First-principles data

formula, space group, case, method, remark, result, measured
Sr2HfTiO6, P4/mmm, external pressure of 9 GPa, MACE-MPA-0 (machine-learned potential), -, V/N 12.6 Å³/atom, -
Hf3NbO8, P-4m2, -0.8% isotropic strain within the (110) plane, PET-MAD-S 1.6 (machine-learned potential), -, E(ε) − E(0) 2.115 meV atom⁻¹; ⟨σ∥⟩ (tension positive) -3.848 GPa, -
Ba2SrSn3O9, P4/mmm, +1.5% isotropic strain within the (001) plane, HSE06@PBE, -, calculated band gap Eg 2.50 eV, -
Rb3TaO8, I-42m, -, vdW-DF-cx, -, heat of formation -1.69 eV atom⁻¹, -
BaSiCS, -, sheet, DFT (PBEsol), doubtful, mean distance d_avg of the 3 nearest atoms from the Ba site 2.501 Å, -
AgSbSe2, P3m1, at 2 GPa, r2SCAN meta-GGA, -, V/N 28.8 Å³/atom, -
Mg2TiMnO6, P4/mmm, -, DFT-LDA, not the ground state, V/N 10.2 Å³/atom, -
B6O, R-3m, +0.8% axial strain in the [1-100] direction, DFT (PBEsol), without LO-TO splitting, ω_max(Γ) 1144 cm-1, -
NdInOS, P4/nmm, -, DFT (PBEsol), -, density of states within about 0.2 eV of the Fermi energy 1.648 states/eV per atom; spin polarisation in the vicinity of the Fermi level 91.19 %; highest spin moment of any atom 2.753 μ_B, -
LiPdAl2, Fm-3m, -, DFT (PBE), -, heat of formation -0.63 eV atom⁻¹, -
MnSb2FeO6, R3, -, DFT (PBE), -, density of states within about 0.2 eV of the Fermi energy 0.263 states/eV per atom; spin polarisation in the vicinity of the Fermi level -100 %; highest spin moment of any atom 3.717 μ_B, -
Ga8P5As3, Pm, -, DFT (PBE), -, heat of formation -0.38 eV atom⁻¹, -
Cu2Ga2HfSnO8, Imm2, -, SevenNet-l3i5 (machine-learned potential), -, bulk modulus B0 153 GPa, -
Cr3Si, Pm-3n, -, DFT (PBE), -, electronic DOS g(EF) 0.724 states/eV per atom; shear modulus (VRH average) 155.9 GPa; Young's modulus (Voigt–Reuss–Hill average) 386.2 GPa; single-crystal elastic constant C11 481.3 GPa; single-crystal elastic constant C12 129.1 GPa; single-crystal elastic constant C44 143.7 GPa, "shear modulus = 137 GPa, Young's modulus = 342 GPa (single crystal, Voigt-Reuss mean of ultrasonic elastic constants), C11 = 415.5 GPa (single crystal, ultrasonic wave speeds), C12 = 98.7 GPa, C44 = 128.7 GPa (single crystal, ultrasonic wave speeds)"
Zn2SiO4 phase II, -, -, HSE06@PBE, -, calculated smallest direct gap 4.754 eV, "Zn2SiO4 (willemite, R-3): band gap = 5.4 eV"
Ni, -, -, DFT (PBE), -, density of states within about 0.2 eV of the Fermi energy 1.695 states/eV per atom; Fermi velocity averaged over the Fermi surface 2.777 10⁵ m/s; spin polarisation in the vicinity of the Fermi level -79.80 %; shear modulus (VRH average) 92.83 GPa; Young's modulus (Voigt–Reuss–Hill average) 240.4 GPa; single-crystal elastic constant C11 273.4 GPa, "shear modulus = 76 GPa (typical value), Young's modulus = 200 GPa (fcc), C11 = 247 GPa (fcc, 300 K)"
wurtzite CdSe, P6_3mc, +1.5% axial strain in the [0001] direction, PBE+D3, -, "E(ε) − E(0) 0.926 meV atom⁻¹; σ (uniaxial, tension positive) 0.810 GPa", -
Ni3Pd, Fm-3m, external pressure of 2 GPa, DFT (PBE), -, magnetic moment 0.53 μB/atom, "Ni0.75Pd0.25 (alloy, Fm-3m) at ambient pressure: saturation moment per atom = 0.59 μB"
MgCoO2, Pmc21, -2.25% biaxial strain in the (001) plane, DFT (PBEsol), -, highest spin moment of any atom 2.250 μ_B; E(ε) − E(0) 6.874 meV atom⁻¹; ⟨σ∥⟩ (tension positive) -4.146 GPa, -
SiSe2, I-42d, -, HSE06@PBE, -, calculated smallest direct gap 3.452 eV, -
Ca2TiSnO6, P4/mmm, -, SCAN, doubtful, me* 0.69 m_e, -
ZrTaSiGe, Pmm2, +0.5% isotropic strain within the (010) plane, DFT (PBEsol), -, density of states within about 0.2 eV of the Fermi energy 0.436 states/eV per atom; E(ε) − E(0) 0.415 meV atom⁻¹; ⟨σ∥⟩ (tension positive) 0.934 GPa, -
CdZnTe2, P-4m2, -, DFT (PBE), -, calculated band gap Eg 0.95 eV, -
α-Si3N4, -, -1.5% isotropic strain within the (0001) plane, DFT (PBE), -, lattice strain perpendicular to the (0001) planes 0.866 %, -